{"formula": "monoclinic La4Zn4SiGe3", "sg": "C2", "xc": "PBEsol", "average volume per atom [Å^3/atom]": 22}
{"formula": "cubic Na3GaH6 (sodium gallium hydride)", "sg": "Fm-3m", "xc": "PBEsol+D3(BJ)", "average volume per atom [Å^3/atom]": 11}
{"formula": "trigonal Al5InSb6 (aluminum indium antimonide)", "sg": "P31m", "xc": "HSE06", "average volume per atom [Å^3/atom]": 30}
{"formula": "monoclinic TlIn3Sc4O8 (thallium indium scandium oxide)", "sg": "Pm", "xc": "SevenNet-l3i5+D3(BJ) (machine-learned potential)", "average volume per atom [Å^3/atom]": 17}
{"formula": "monoclinic Ca4Zn4As3PH4", "sg": "Cm", "xc": "PBEsol", "average volume per atom [Å^3/atom]": 17}
{"formula": "tetragonal Y4CS3", "sg": "I4/mmm", "xc": "r²SCAN", "average volume per atom [Å^3/atom]": 20}
{"formula": "tetragonal Hf-Zn compound Hf5Zn", "sg": "P4/mmm", "xc": "PBEsol", "average volume per atom [Å^3/atom]": 20}
{"formula": "orthorhombic Sr2FeCoN4 (strontium iron cobalt nitride)", "sg": "Cmc21", "xc": "optPBE-vdW", "average volume per atom [Å^3/atom]": 14}
{"formula": "orthorhombic HfScAs (hafnium scandium arsenide)", "sg": "Pmm2", "xc": "r²SCAN", "average volume per atom [Å^3/atom]": 19}
{"formula": "Mg2ScSn3", "sg": "Cmmm", "xc": "PBEsol", "average volume per atom [Å^3/atom]": 22}
{"formula": "monoclinic In2Al2P3As", "sg": "Cm", "xc": "PBEsol", "average volume per atom [Å^3/atom]": 23}
{"formula": "Tl2HfCl4Br2", "sg": "C2/m", "xc": "r²SCAN", "average volume per atom [Å^3/atom]": 30}
{"formula": "Ni2ZnSn3Pb", "sg": "Cm", "xc": "r²SCAN", "average volume per atom [Å^3/atom]": 20}
{"formula": "orthorhombic Au-Bi-In compound Au3Bi3In2", "sg": "Pmmm", "xc": "PBEsol", "average volume per atom [Å^3/atom]": 24}
{"formula": "triclinic PtTeCl2", "sg": "P-1", "xc": "rev-vdW-DF2", "average volume per atom [Å^3/atom]": 24}
{"formula": "monoclinic Nb-V-Cu compound NbVCu4", "sg": "C2/m", "xc": "r²SCAN", "average volume per atom [Å^3/atom]": 13}
{"formula": "monoclinic TaSn2S3Se3", "sg": "Cm", "xc": "r²SCAN+D3(BJ)", "average volume per atom [Å^3/atom]": 24}
{"formula": "Zr3FeAl3Si2", "sg": "P-62m", "xc": "r²SCAN+rVV10", "average volume per atom [Å^3/atom]": 16}
{"formula": "monoclinic Ga2AlAsTeS2", "sg": "Cm", "xc": "r²SCAN", "average volume per atom [Å^3/atom]": 24}
{"formula": "CsRbSr2Sb2", "sg": "P4mm", "xc": "r²SCAN+D4", "average volume per atom [Å^3/atom]": 47}
{"formula": "tetragonal In2SbBi", "sg": "I-42d", "xc": "PBEsol", "average volume per atom [Å^3/atom]": 36}
{"formula": "orthorhombic cobalt(II) chromate (CoCrO4)", "sg": "Cmcm", "xc": "PET-OMat-S (machine-learned potential)", "average volume per atom [Å^3/atom]": 12, "experimental value": "volume = 11.92 Å³/atom (diffraction)"}
{"formula": "monoclinic La-Pd-Pt-Ga compound La2Pd2Pt4Ga", "sg": "C2", "xc": "MACE-MPA-0 (machine-learned potential)", "average volume per atom [Å^3/atom]": 20}
{"formula": "rhombohedral Y2Ga2Se (yttrium gallium selenide)", "sg": "R-3m", "xc": "PBEsol", "average volume per atom [Å^3/atom]": 21}
{"formula": "hexagonal Mn-Ni compound MnNi5", "sg": "P-62m", "xc": "r²SCAN", "average volume per atom [Å^3/atom]": 11}
{"formula": "LiNbO3-type TiNiO3", "xc": "PET-OMat-S (machine-learned potential)", "remark": "not the ground state", "average volume per atom [Å^3/atom]": 10, "experimental value": "TiNiO3 (R-3): volume = 10.11 Å³/atom (diffraction)"}
{"formula": "cubic Be3HgS4 (beryllium mercury sulfide)", "sg": "P-43m", "xc": "PBEsol", "average volume per atom [Å^3/atom]": 17}
{"formula": "RhNiCu4", "sg": "P4/mmm", "xc": "PET-OMat-S (machine-learned potential)", "average volume per atom [Å^3/atom]": 12}
{"formula": "monoclinic WMoSe2Te2", "sg": "Cm", "xc": "HSE06+D3", "average volume per atom [Å^3/atom]": 23}
{"formula": "trigonal Ta-Ti-Ru compound Ta3Ti2Ru7", "sg": "P-3m1", "xc": "PET-OMat-S (machine-learned potential)", "average volume per atom [Å^3/atom]": 16}
{"formula": "Zr3Ti2S10", "sg": "C2/m", "xc": "r²SCAN+D3(BJ)", "average volume per atom [Å^3/atom]": 21}
{"formula": "orthorhombic Au-Cu-Zn compound AuCu2Zn", "sg": "Pmm2", "xc": "r²SCAN+SOC", "average volume per atom [Å^3/atom]": 14}